First-principles data

PBE+D4 predicts that ordered Cd0.5Hg0.5S0.5Te0.5 in Pmm2 has a formation energy from the elements of -0.32 eV per atom.
DFT-PBEsol gives ordered InP0.5As0.5 in I-42d an average volume per atom of 26.7 Å3/atom.
DFT (LDA) gives ordered Hf0.75Ti0.25C in P4/mmm an average DOS within approximately ±0.2 eV of the Fermi level of 0.147 states/eV per atom.
DFT-r2SCAN gives ordered Ta0.5Nb0.5C in P4/mmm (P = 2.5 GPa) an average volume per atom of 11.1 Å3/atom.
DFT (LDA) gives SnPtS2Se2 in P3m1 (remark: doubtful: the gap is so narrow that the bands may be crossed or inverted) a calculated minimum direct energy gap of 0.932 eV.
HSE06@PBE gives ordered Mo0.5W0.5Se2 in P-3m1 a calculated minimum direct energy gap of 1.956 eV. Experiment gives Mo0.5W0.5Se2 (alloy, P63/mmc) a smallest direct gap of 1.6 eV (80 K, reflectance).
AM05 gives ordered Ba0.5Sr0.5O in R-3m (-1.2% (11-20) biaxial strain) a calculated energy gap of 2.51 eV.
PET-MAD-S 1.6 (machine-learned potential) predicts that Sn5SSe4 in Immm has a formation energy from the elements of -0.42 eV per atom.
rev-vdW-DF2 gives ordered Sn0.2Ge0.8S0.2Te0.8 in R3m (+0.75% (11-20) biaxial strain) an average volume per atom of 27.4 Å3/atom.
HSE03 gives In3Al2As5 in R3m a calculated energy gap of 0.74 eV.
DFT-r2SCAN predicts that Ca2HgH6 in I4/mmm has a formation energy from the elements of -0.22 eV per atom.
DFT-PBE predicts that ordered Ga0.75Al0.25N in Pm has a m_h* (harmonic average over directions) of 0.558 m_0.
WC predicts that Ba2ZrSnO6 in P4/mmm (-1.5% biaxial strain in the (100) plane) has an average volume per atom of 14.1 Å3/atom.
PET-OMat-S (machine-learned potential) gives Y2VPO8 in I-4m2 (-1% biaxial strain in the (001) plane) an average volume per atom of 12.8 Å3/atom.
DFT-PBE predicts that Y2AlAs3 in P-6m2 has a formation energy from the elements of -0.94 eV per atom.
MACE-MPA-0 (machine-learned potential) predicts that B2AsPO8 in I-4 (remark: without LO-TO splitting) has a highest-frequency Γ mode without LO–TO splitting of 1107 cm⁻¹.